DFT results

| Crystal | Space group | Case | Method | Result | experiment |
|---|---|---|---|---|---|
| Ac2Ge3O9 | I23, no. 197 | - | r²SCAN | mass per unit volume 7.32 g cm⁻³; signed distance to the hull of all other phases (positive above) 76 meV atom⁻¹; crystal binding energy relative to isolated atoms 5.67 eV per atom | - |
| AlLaPt(11-22) surface | P-6m2, no. 187 | - | r²SCAN | work function 3.34 eV | - |
| In2TaO5 | Pc | - | r²SCAN | mass per unit volume 7.43 g cm⁻³; signed distance to the hull of all other phases (positive above) 42 meV atom⁻¹; crystal binding energy relative to isolated atoms 5.69 eV per atom | - |
| La2Te4V | Pbam, no. 55 | - | r2SCAN+rVV10 | theoretical smallest direct band-gap energy E_g,dir 0.36 eV | - |
| Be3Hf3O12Sc2 | Ia-3d, no. 230 | - | r²SCAN | volume per atom 9.8 Å³/atom | - |
| ScTiCo6 | Fm-3m | double counting: fixed, bands: r2scan, kelvin: 600 | r2SCAN+DMFT at 600 K with a fixed double counting, paramagnetic | band gap of the paramagnetic state from DMFT 0.0 eV; DMFT long-time local moment along one axis in the paramagnetic state, maximum over sites 0.30 μB; highest DMFT-calculated instantaneous local moment along the quantization axis 1.58 μB | - |
| Al2IrO5 | C2/c, no. 15 | - | r²SCAN | maximum magnetic moment on an individual atom 0.41 μB; volume magnetization μ_0M 0.00 T; magnetic energy difference ΔE = E_other − E_FM (lowest-energy other order) -44 meV per magnetic atom | - |
| calciborite (CaB2O4) | Pccn | - | r²SCAN | volume per atom 10.3 Å³/atom | volume = 10.35 Å³/atom (diffraction) |
| BiMnO3 | P21/m | - | r2SCAN+U | bulk modulus K 84 GPa | - |
| B2GaMn2 | Cmmm, no. 65 | - | r²SCAN | net magnetization 0.00 μB per atom | - |
| CoNiO4Ru | Imma, no. 74 | - | r2SCAN+U | bulk modulus K 180 GPa | - |
| Lu2MoO5 | C2/m, no. 12 | - | r²SCAN | formation energy -3.22 eV per atom | - |